Computed values

SrMgNi2 (Pmma) by RPA on RPBE's orbitals, for r2SCAN's lowest face → surface energy γ (RPA) 0.56 J m⁻²
Al3GaP4 (P-43m, cubic), point defect Li_Ga by r2SCAN, against HSE06's band edges → defect PL peak position 1.08 eV
SbSiTe3 (R-3, rhombohedral) by HSE06 with spin-orbit coupling → calculated energy gap 0.66 eV; vs experimental value: band gap = 0.6 eV (powder, optical absorption edge)
As3CV5 (P6_3/mcm, hexagonal), treated as non-magnetic by r²SCAN → volumetric mass density 7.16 g/cm3, cohesive energy per atom 4.90 eV per atom, electronic density of states at the Fermi level N(EF) 0.817 per eV per atom
Ni2FeSe4 (C2/m) by r²SCAN → bulk modulus B0 68 GPa
CrNi2Te3 (P6_3/mmc, hexagonal) by r2SCAN+rVV10 → V/N 19.8 Å^3/atom
As4Rh6Y(20-21) slab (P-6m2, hexagonal) by RPBE (remark: on the RhAs side of (20−21), nearest to Rh) → activation barrier Ea for dissociating gaseous H2 on the surface, calculated with the RPBE functional 0.09 eV
Mg3TeO6 (R-3), interstitial H by r2SCAN, against HSE06's band edges → donor ionisation energy (EC − ED) 1.53 eV, distance of the deepest charge transition level from the closer band edge 1.53 eV, formation energy of interstitial H⁺ with the Fermi level at the valence band maximum -1.93 eV